DFT-r2SCAN run on rhombohedral BaBiO3 (11-20), 9.3 Å thick film finished: CBM depth below vacuum = 4.44 eV
MS2 run on NiCl2 (P6_3mc), 2D sheet, 2L finished: CBM depth below vacuum = 4.78 eV
DFT (LDA) run on CdSn2S3 (Imm2), 2D sheet, 2L finished: CBM depth below vacuum = 4.19 eV
r2SCAN+D3(BJ)-ATM run on Ga2AlAsSe3 (010) (Cm), 9.7 Å thick film (remark: doubtful: the cell's symmetry or starting geometry may have kept it from a lower structure) finished: CBM depth below vacuum = 4.01 eV
DFT-PBEsol run on NiAlNO (101) (P4/nmm), 9.4 Å thick film finished: CBM depth below vacuum = 4.30 eV
r2SCAN+rVV10 run on Tl2ReBr6 (C2/m), 2D sheet, 2L (remark: not the ground state) finished: CBM depth below vacuum = 4.71 eV
r2SCAN+rVV10 run on YLuS3 (Cmcm), (110) surface, 7.1 Å film finished: CBM depth below vacuum = 4.09 eV
DFT-r2SCAN run on MgS2 (R-3m), (11-20) surface, 5.9 Å film finished: CBM depth below vacuum = 3.56 eV
r2SCAN+rVV10 run on MgSn2O3 (Pmmn), 2D sheet, thickness 1 layer finished: CBM depth below vacuum = 2.65 eV
r2SCAN+D3(BJ) run on Bi2Ge2O7 (110) (C2/m), 5.7 Å thick film finished: CBM depth below vacuum = 3.53 eV
DFT-r2SCAN run on lithium niobate-type MgTiO3 (11-20), 7.6 Å thick film finished: CBM depth below vacuum = 3.81 eV
DFT-HSE06 run on Co2P2O7 (010) (P2_1/c), 9.7 Å thick film (remark: not the ground state) finished: CBM depth below vacuum = 3.18 eV
HISS run on CsK2Br3 (010) (Immm), 13.7 Å thick film finished: CBM depth below vacuum = 1.14 eV
DFT-PBEsol run on TiMo4S8Se2, 2D sheet (remark: doubtful) finished: CBM depth below vacuum = 5.63 eV
DFT-PBEsol run on SrTe (10-10) (P6_3/mmc), 15.9 Å thick film finished: CBM depth below vacuum = 3.46 eV [lab value: SrTe (Fm-3m): electron affinity 2.4 eV (temperature dependence of conductivity and thermionic emission)]
r2SCAN+D3(BJ) run on Li4BaBi2 (R-3m), (10-10) surface, 5.6 Å film (remark: doubtful: the cells may differ in a second way, such as a distortion that only some of them made, so their differences needn't come from the stated change) finished: CBM depth below vacuum = 2.40 eV
DFT-PBEsol run on TaWReS6, 2D sheet finished: CBM depth below vacuum = 4.36 eV
HISS run on ordered Mg0.5Hg0.5I, slab cut parallel to the (11-20) plane, ~8 Å thick, indexed on the ordered crystal's axes, outermost I replaced by Cl finished: CBM depth below vacuum = 2.87 eV
DFT-r2SCAN run on Ca3N2 (C2/m), (100) surface, 4.9 Å film finished: CBM depth below vacuum = 2.25 eV
DFT-PBEsol run on HgGeSe (010) (P2_1/m), 9.9 Å thick film finished: CBM depth below vacuum = 4.27 eV
DFT-HSE06 run on Ca2MgS3 (010) (Immm), 13.8 Å thick film finished: CBM depth below vacuum = 1.76 eV
r2SCAN+rVV10 run on Pb4O2SBr2 (C2/m), 2D sheet, thickness 1 layer finished: CBM depth below vacuum = 3.57 eV
TASK run on Hf4ZrS4Se6, sheet finished: CBM depth below vacuum = 4.70 eV
DFT-PBEsol run on Ag2CuPS4 (I-4), (100) surface, 13.8 Å film finished: CBM depth below vacuum = 4.30 eV
DFT-r2SCAN run on InGa3N2Sb2 (010) (Cm), 7.6 Å thick film finished: CBM depth below vacuum = 4.00 eV
DFT-PBEsol run on AlVO4 (110) (Cmcm), 13.6 Å thick film finished: CBM depth below vacuum = 6.42 eV
WC run on GeSe (R-3m), 2D sheet, 3L (remark: doubtful) finished: CBM depth below vacuum = 3.66 eV [lab value: GeSe (Pnma): electron affinity 4.27 eV (ionisation energy less the band gap)]
DFT-PBEsol run on ordered InAs0.2Sb0.8 (010) (Imm2), 11.4 Å thick film finished: CBM depth below vacuum = 4.11 eV
DFT-HSE06 run on δ-LiAlO2 (110), 5.5 Å thick film finished: CBM depth below vacuum = 1.65 eV
DFT-HSE06 run on BiAsSe3 (R3m), 2D sheet, 3L finished: CBM depth below vacuum = 4.96 eV
r2SCAN+SOC run on rhombohedral NdOF (0001), 6.5 Å thick film finished: CBM depth below vacuum = 3.38 eV
DFT-HSE06 run on MgSO4 (110) (I4_1/amd), 11.6 Å thick film finished: CBM depth below vacuum = 2.08 eV